orthorhombic SrCuVO$_4$(OH) (space group P2$_1$2$_1$2$_1$) by hybrid DFT (HSE06) => calculated band gap 3.98 eV
Ba2YSnO6 (space group Fm-3m, #225) by hybrid DFT (HSE06) => calculated band gap 0.00 eV
U2O5 (space group C2/c) by hybrid DFT (HSE06) => calculated band gap 3.14 eV
tetragonal K$_2$MnBr$_4$Cl$_2$ (space group I4/mmm) by hybrid DFT (HSE06) => calculated band gap 1.09 eV
Na2UPuBr8 (space group P2/m) by hybrid DFT (HSE06) => calculated band gap 1.70 eV
C4H10O2SSn (space group Pnma) by hybrid DFT (HSE06) => calculated band gap 5.22 eV
hexagonal BaTe (space group P6$_3$/mmc) by hybrid DFT (HSE06) => calculated band gap 2.45 eV
monoclinic FePaOsO$_6$ (space group C2/c) by r2SCAN+U => calculated band gap 0.41 eV
Hf3FeCo8 (space group R3m) by DFT (r2SCAN) => calculated band gap 0.00 eV
hexagonal Al$_5$C$_3$N (space group P6$_3$/mmc) by hybrid DFT (HSE06) => calculated band gap 2.31 eV; vs experiment: Al5C3N (alloy, P63/mmc): band gap = 2.2 eV
monoclinic KTlPdBr$_6$ (space group C2) by r2SCAN+rVV10 => calculated band gap 1.12 eV
tetragonal Sr$_2$Ag$_3$InSb$_4$ (space group P-4m2) by r2SCAN+rVV10 => calculated band gap 0.00 eV
monoclinic K$_5$IrO$_6$ (space group C2/m) by hybrid DFT (HSE06) => calculated band gap 1.36 eV
rhombohedral CsSbF$_6$ (space group R-3) by hybrid DFT (HSE06) => calculated band gap 7.85 eV
InPS4 (space group I-4) by GW (G₀W₀@r2SCAN) => calculated band gap 3.95 eV; vs experiment: band gap = 3.44 eV
rhombohedral LaCuPCl (space group R-3m) by hybrid DFT (HSE06) => calculated band gap 1.42 eV
trigonal CdAt$_2$ (space group P-3m1) by r2SCAN+rVV10 => calculated band gap 1.81 eV
tetragonal Mg$_2$PoSe (space group I-42d) by hybrid DFT (HSE06) => calculated band gap 2.33 eV
CsDyS2 (space group P63/mmc) by hybrid DFT (HSE06) (remark: 4f levels left out) => calculated band gap 3.07 eV
Ba2CeCo2O6 (space group C2/m, #12) by r2SCAN+U => calculated band gap 1.71 eV
NaHg2AcF8 (space group P2/m) by DFT (r2SCAN) => calculated band gap 2.85 eV
C6H4N4S3 (space group P21/c) by r2SCAN+rVV10 => calculated band gap 3.34 eV
monoclinic K$_2$Li$_2$ThSe$_4$ (space group C2/m) by hybrid DFT (HSE06) => calculated band gap 2.94 eV
CeNiPH2 (space group P63/mmc) by hybrid DFT (HSE06) => calculated band gap 0.00 eV